Fe3(PO4)2 (P21/c): theory against experiment

Volume. Calculations give 13.06 Å³/atom with HSE06 and 12.95 Å³/atom with r²SCAN+U. Measurements give 11.52 Å³/atom (60 K, diffraction).

Density. Calculations give 3.53 g/cm³ with r²SCAN+U and 3.5 g/cm³ with HSE06. Measurements give 3.94 g/cm³ (sarcopside, calculated from X-ray cell).